{"compound": "Magnéli phase V₅O₉", "expt.": "volume = 9.99 Å³/atom (diffraction)", "method": "r²SCAN+D3", "volume [Å³ per atom]": 9.9}
{"compound": "La₃Ni", "space_group": "Pnma, no. 62", "method": "r²SCAN+D3", "lattice constant a [Å]": 6.999, "lattice constant b [Å]": 10.099, "lattice constant c [Å]": 6.637}
{"compound": "defect chalcopyrite CdIn₂Te₄", "method": "PBE0", "formation energy [eV per atom]": -0.53}
{"compound": "ScNi", "space_group": "Pm3̄m, no. 221", "expt.": "a = 3.171 Å (CsCl type)", "method": "vdW-DF-cx", "lattice constant a [Å]": 3.127}
{"compound": "Ba2YInTe5", "space_group": "Cmc21", "system": "on the r2SCAN+rVV10 structure", "expt.": "band gap = 1.36 eV (powder, diffuse reflectance)", "method": "HSE06 hybrid DFT", "calculated band gap [eV]": 1.40}
{"compound": "rutile IrO₂", "expt.": "formation enthalpy = -241.5 kJ/mol (298 K)", "method": "r²SCAN, corrected for spin-orbit coupling", "formation energy [eV per atom]": -0.98}
{"compound": "rock-salt LaN", "space_group": "Fm-3m", "expt.": "volume = 18.62 Å³/atom (diffraction)", "method": "rVV10", "volume [Å³ per atom]": 19.1}
{"compound": "BiSeI", "space_group": "Pnma", "expt.": "formation enthalpy = -102.4 kJ/mol, or -0.3538 eV/atom (powder, 298 K, EMF with an ionic-liquid electrolyte)", "method": "optB86b-vdW", "formation energy [eV per atom]": -0.43}
{"compound": "B1 SrSe", "expt.": "zone-centre TO phonon = 141 cm⁻¹", "method": "r2SCAN meta-GGA", "remark": "without LO-TO splitting", "highest zone-center phonon [cm⁻¹]": 135}
{"compound": "α-Li2IrO3", "space_group": "C2/m", "method": "DFT (PBE)", "magnetic moment [μB per atom]": 0.00}
{"compound": "calcite-type FeBO₃", "method": "PBE0", "remark": "the highest polar mode's", "TO phonon at Γ [cm⁻¹]": 1229}
{"compound": "orthorhombic Sb2Se3", "space_group": "Pnma", "system": "on the r2SCAN+rVV10 structure", "expt.": "band gap = 1.2 eV (orthorhombic)", "method": "G0W0 and the Wannier-Mott model, for the lowest exciton, which may be dark or indirect", "remark": "with the binding by the Wannier–Mott model", "calculated optical gap [eV]": 1.45}
{"compound": "alpha-MnS", "expt.": "ordered moment = 5 μB (α, for Mn, 4.2 K)", "method": "vdW-DF2", "spin moment of Mn [μB]": 4.18}
{"compound": "Li₂SO₄·H₂O", "space_group": "P2₁, no. 4", "expt.": "static permittivity = 6.5 (298 K, component eps33)", "method": "r²SCANh", "static dielectric constant": 5.2}
{"compound": "LaB6", "space_group": "Pm-3m", "expt.": "a = 4.156 Å (cubic hexaboride, 300 K, neutron powder diffraction)", "method": "LAK", "lattice constant a [Å]": 4.170}
{"compound": "Hf₃Ge₂", "space_group": "P4/mbm, no. 127", "method": "DFT (PBEsol)", "formation energy [eV per atom]": -0.77}